crystal; symmetry; system; functional; remark; computed energy gap [eV]; experiment
SiAs; R3m; -; HSE; -; 1.26; SiAs (C2/m): band gap = 1.45 eV (powder, diffuse reflectance)
CuMoTe2Cl; P-3m1; -; DD-r2SCANH with spin-orbit coupling; -; 1.20; -
Fe6Co3Sn7; R-3m; -; GGA-PBE; -; 0.00; -
SmZnSb2; P4/nmm; -; r²SCAN; 4f levels left out; 0.00; -
AuPSe; R-3; -; HSE; -; 1.87; -
ZrPb8S; P3m1; -; r²SCAN; -; 0.00; -
Rb3TlF6; P21/c; -; HSE; -; 5.74; -
TlPb2LuS4; Cmmm; -; r2SCAN+rVV10; -; 0.77; -
Hg5In2Te8; I-4m2; -; HSE; -; 0.81; Hg5In2Te8 (sphalerite superlattice): band gap = 0.7 eV (298 K)
AuVCl6; P-1; -; HSE; -; 0.94; -
corderoite (Hg3S2Cl2); I213; -; r²SCAN; -; 2.44; band gap = 2.56 eV (indirect)
Lu2CuBeO5; P4/nmm; -; GGA-PBE; -; 0.11; -
CaSiO3; Imma; -; r²SCAN; -; 5.02; -
Tm3Lu4Ir2S2; Imm2; -; GGA-PBE; 4f levels left out; 0.00; -
Ba3Fe2O6; I4/mmm; -; r²SCAN; -; 1.74; -
CsAl2Cl7; C2; -; HSE; -; 6.74; -
RbTaS3; P63mc; -; HSE; -; 0.97; -
Ta2Nb2W3; I4/mmm; non-spin-polarized; r²SCAN; -; 0.00; -
ZnInAlTe4; I-4; -; HSEsol; -; 1.88; -
tetragonal CsAuI3; I4/mmm; -; r²SCAN; -; 0.78; band gap = 1.06 eV (powder, optical absorption edge)
TlO; R-3m; -; HSE; -; 0.46; -
Na2MgSe2; Pbcn; -; HSE; -; 3.20; -
Rb2ScInF6; Fm-3m; -; r²SCAN; -; 4.05; -
Ca2HgSn; Fm-3m; -; HSE; -; 0.25; -
GeSi2O6; C2/c; -; r²SCAN; -; 5.54; -
K4TeO5; I4; start: HSE06; GW (G0W0@HSE06); -; 5.13; -
Ba2CaWO6; R-3; -; HSE; -; 4.36; Ba2CaWO6 (I4/m): band gap = 3.6 eV (powder, diffuse reflectance)
CsRb2KS4; Pmm2; -; evGW0; -; 4.45; -
CsRb2BiF6; R3; -; r²SCAN; -; 5.30; -
BeCN2; I-4m2; -; HSE; -; 5.01; -
Tl4SnTe3; I4/mcm; -; HSE; -; 0.22; -
Ni2In3Sn; Fmm2; -; r²SCAN; -; 0.00; -